Computed values

Calculations on PbSrHf₂O₆ in Pmm2 with PBEsol yield a D_calc of 8.806 g/cm³, an average distance from each atom to its closest neighbor of 2.152 Å, an a of 4.110 Å, a b of 8.243 Å, a c-axis length of 4.163 Å and a shortest interatomic distance involving Pb of 2.502 Å. With PBEsol, we obtain for ordered Nb₀.₅Ta₀.₅ in R3̄m a formation energy per atom of 0.3 eV atom⁻¹. Calculations on ThTc₂Si₂ in I4/mmm with r2SCAN (remark: doubtful: the k-mesh, or the interpolation on it, may be too coarse) yield a minimum distance from Si to its nearest neighbors of 2.419 Å and a maximum distance from Si to its first-shell neighbors of 2.600 Å. Calculations on Ga₂NP in P3m1 (biaxially strained by +1.5% in the (0001) plane) with SevenNet-l3i5 (machine-learned potential) yield a strain energy of 3.698 meV/atom and an average in-plane normal stress (+ tensile, − compressive) of 2.460 GPa. With GLLB-SC, we obtain for cubic As₂O₃ an average electron effective mass of 1.57 m₀. With PBE, we obtain for Na₂Zn₂CS in P4mm a calculated lowest direct bandgap of 1.009 eV. With PBEsol, we obtain for rock-salt InSb in Fm-3m (+1% biaxial strain in the (001) plane) a density of states within about 0.2 eV of the Fermi energy of 0.628 states/eV per atom, a mean magnitude of the group velocity on the Fermi surface of 10.05 10⁵ m/s, a strain energy of 2.129 meV/atom and an average in-plane normal stress (+ tensile, − compressive) of 1.172 GPa. With PBE, we obtain for CdSeO₄ in Cmcm (ε_[100] = +0.75%, uniaxial) an average electron effective mass of 0.35 m₀. Calculations on a sheet of SnGeSe2 with RPBE (remark: doubtful) yield an electron affinity of 3.6 eV. With PBE, we obtain for ordered Mg₀.₂₅Cd₀.₂₅Zn₀.₅Te in Pm a mean Te-site bond distance (CN = 4) of 2.761 Å. Calculations on MnP-type FeP in Pnma with PBE yield a maximum local spin moment of 0.629 Bohr magnetons. Experimentally, it has an ordered moment of 0.41 μB (MnP type, for Fe, double-helix order). Calculations on AuCuSn2 in Pmma with PBEsol yield a formation energy per atom of -0.1 eV atom⁻¹. Calculations on a sheet of MoS2 (+1.6% biaxial strain in its plane) with GFN1-xTB (tight binding) yield a calculated lowest direct bandgap of 1.235 eV. With MACE-MPA-0 (machine-learned potential), we obtain for ordered PtGe₀.₅Si₀.₅ in Pmn2₁ (under 10 GPa pressure) an atomic volume of 15 Å³ per atom. Calculations on ordered K₀.₅Li₀.₅BiO₃ in R32 with PBEsol yield a formation energy per atom of -1.2 eV atom⁻¹. With GFN1-xTB (tight binding), we obtain for α-Sn in Fd3̄m a bulk modulus B of 59 GPa. Experimentally, Sn (Fd-3m) has a bulk modulus of 43 GPa (diamond cubic (alpha)). Calculations on ordered PbZr₀.₅Ti₀.₅O₃ in Pmm2 with r2SCAN yield an atomic volume of 14 Å³ per atom. With PBE, we obtain for MoCo₃GeSi₃ in R3 a density of states within about 0.2 eV of the Fermi energy of 0.770 states/eV per atom. Calculations on SrPbSn₂O₆ in I4̄2m with PBE yield a calculated E_gap of 1.4 eV. With r2SCAN, we obtain for SnGeSi2O8 in Pm (+2.4% uniaxial strain along [001], other dimensions held) a calculated E_gap of 2.9 eV. With PET-OMat-S (machine-learned potential), we obtain for ordered CdS₀.₅Te₀.₅ in P6₃mc an atomic volume of 31 Å³ per atom. With LDA, we obtain for ordered HfSSe₀.₅Te₀.₅ in Cm an atomic volume of 23 Å³ per atom. With LDA, we obtain for MoReS₃Te in P3m1 a density of states within about 0.2 eV of the Fermi energy of 0.510 states/eV per atom and a maximum local spin moment of 0.000 Bohr magnetons. Calculations on ScAlO3 in P4/mbm with MS2 (remark: doubtful: it includes the strain energy of another functional's geometry) yield a formation energy per atom of -3.1 eV atom⁻¹.